At the MACE-MPA-0 (machine-learned potential) level, PbMgSSe (space group Amm2) (remark: doubtful: it includes the strain energy of another functional's geometry) shows a formation energy of -0.66 eV per atom.
At the DFT-PBE level, Mn3Pd3AsP2 (space group P-62m) (lattice fixed to that of Mn3Ni3AsP2) shows a density of states at the Fermi level of 0.597 states/eV per atom, a spin polarisation near the Fermi level of -55.49 % and a largest spin moment on one atom of 2.421 μB.
At the GFN1-xTB (tight binding) level, a 2D sheet of W2MoS4Se2 (biaxial in-plane strain ε = +4%) shows a mean electron effective mass of 0.43 electron masses.
According to DFT-r2SCAN, Pb2ZrSnO6 (space group P4/mmm) (at a pressure of 2.5 GPa) has a theoretical smallest direct gap of 2.887 eV.
At the PET-OMat-S (machine-learned potential) level, TiWSi4 (space group Amm2) (-1.2% biaxial strain parallel to (001)) shows an energy relative to the unstrained cell of 3.599 meV/atom and a mean in-plane stress, positive in tension of -3.422 GPa.
According to PBE+U, KMo2Mn2O10 (space group C2/m) has a volume of 16.3 Å³ per atom.
According to optB88-vdW, Co4NiSi10 (space group C2/m) has a volume of 13.2 Å³ per atom.
According to MACE-MPA-0 (machine-learned potential), ordered PtGe0.5Si0.5 (space group Pmc2_1) has a shear modulus (Hill average) of 52.47 GPa, a Young's modulus (Hill average) of 142.4 GPa, a Poisson's ratio (Hill average) of 0.357, a longitudinal speed of sound in a polycrystal of 4.303 km/s, a transverse speed of sound in a polycrystal of 2.027 km/s and an elastic Debye temperature of 269.8 K.
At the DFT-PBEsol level, La4FeCuO8 (space group Cmmm) (-0.8% biaxial strain parallel to (010)) shows a longest distance from Fe to its first shell of neighbours of 1.874 Å and a strain normal to the (010) plane of 0.593 %.
At the PBE+U level, Mn2CoMoO6 (space group R3) shows a formation energy of -1.87 eV per atom.
At the DFT-PBE level, L12 LuAl3 (remark: doubtful) shows a mean Fermi velocity of 6.838 10⁵ m/s.
At the GW (G0W0 from PBE) level, cubic BaTiO3 (space group Pm-3m) shows a theoretical band gap of 3.04 eV. In the lab, it shows a band gap of 3.41 eV (thermal gap from high-temperature equilibrium conductivity (above 600 C), conductivity minimum vs PO2).
According to DFT-PBEsol, WRe3 (space group P4/mmm) has a volume of 14.9 Å³ per atom.
According to DFT (LDA), a 2D sheet of vanadium disulfide (biaxial in-plane strain ε = +1.2%) (remark: doubtful) has a net magnetic moment of 0.00 μB per atom.
According to DFT-PBEsol, Cd3MnO4 (space group Pm-3m) (-4.5% uniaxial strain along [001]) has a density of states within about 0.4 eV of the Fermi level of 0.067 states/eV per atom, a largest spin moment on one atom of 4.380 μB, an energy relative to the unstrained cell of 12.12 meV/atom and a uniaxial stress, positive in tension of -7.251 GPa.
According to DFT-PBEsol, cesium aluminum molybdate (space group P-3m1) has a lowest optical phonon at the zone centre (negative if imaginary) of 14.63 cm⁻¹, a mean electronic relative permittivity of 2.972, a long-wavelength refractive index (mean over directions) of 1.724 and a birefringence (extraordinary less ordinary index) of -0.042.
At the PET-OMAD-S (machine-learned potential) level, Mo2SSe3 (space group P-3m1) (P-3m1 order with 20% unlike pairs) (remark: doubtful: it includes the strain energy of another functional's geometry) shows an energy relative to the P-6m2 order of -2.853 meV/atom.
According to DFT-r2SCAN, CeHf3Si4 (space group Pm) (+1% uniaxial strain along [100]) has an energy relative to the unstrained cell of 1.198 meV/atom and a uniaxial stress, positive in tension of 2.169 GPa.
At the DFT-PBEsol level, MnCoNi6 (space group P4/mmm) (-1.6% biaxial strain parallel to (001)) (remark: doubtful) shows a density of states at the Fermi level of 1.114 states/eV per atom.
At the DFT-PBEsol level, Mn2CoNi (space group Pmmm) (-1.5% biaxial strain in (001), no Poisson relaxation) (remark: doubtful) shows an energy relative to the unstrained cell of 8.242 meV/atom.
At the DFT-PBE level, zinc telluride (space group F-43m) shows a hole mass (harmonic mean over directions) of 0.176 m_e. Measurements on it find a hole mass of 0.65 m_e (298 K).
At the rigid-ion Morse (force field) level, strontium titanate (space group Amm2) (+1.5% strain applied along the [001] axis) (remark: doubtful) shows a volume of 12.2 Å³ per atom. When unstrained SrTiO3 (Pm-3m) is measured, the volume is 11.85 Å³/atom (diffraction).
According to MACE-MPA-0 (machine-learned potential), LuScTa2O8 (space group C2) has a lowest optical phonon at the zone centre (negative if imaginary) of 101.2 cm⁻¹.
According to r2SCAN+D3(BJ), sulfuric acid (space group P2_12_12_1) has a volume of 9.9 Å³ per atom. As measured, H2SO4 (C2/c) has a volume of 11.15 Å³/atom (diffraction).
At the DFT-PBEsol level, cerium monotelluride (space group Fm-3m) (+0.75% biaxial strain parallel to (001)) shows a volume of 30.7 Å³ per atom. Experimentally, unstrained CeTe (Fm-3m) has a volume of 31.95 Å³/atom (diffraction).
According to SevenNet-l3i5 (machine-learned potential), SnWO5 (space group Pm) (-1.6% biaxial strain parallel to (001)) has a volume of 13.9 Å³ per atom.
According to rSCAN, a 2D sheet of In3Se2S (biaxial in-plane strain ε = +1%) (remark: doubtful) has an electron affinity of 4.57 eV.
According to DFT-r2SCAN, TaNbO5 (space group Pmc2_1) (+1.5% biaxial strain parallel to (010)) has a volume of 17.7 Å³ per atom.
According to MACE-MPA-0 (machine-learned potential), LiNbO3-type magnesium metasilicate has a shear modulus (Hill average) of 133.8 GPa, a Young's modulus (Hill average) of 332.7 GPa, an elastic constant C11 of 447.0 GPa, an elastic constant C12 of 151.6 GPa, an elastic constant C13 of 99.77 GPa and an elastic constant C33 of 367.5 GPa. In the lab, MgSiO3 (perovskite, Pnma) shows a shear modulus of 175 GPa (298 K). In the lab, MgSiO3 (phase not stated) shows a Young's modulus of 90 GPa (ceramic).
At the HSE06@PBE level, MoSeTe (space group P-3m1) shows a theoretical band gap of 0.77 eV.
According to DFT-PBE, MnFeCo (space group I4mm) has a net magnetic moment of 0.00 μB per atom.
At the RPBE level, chalcopyrite CuBSe2 shows a theoretical smallest direct gap of 1.529 eV.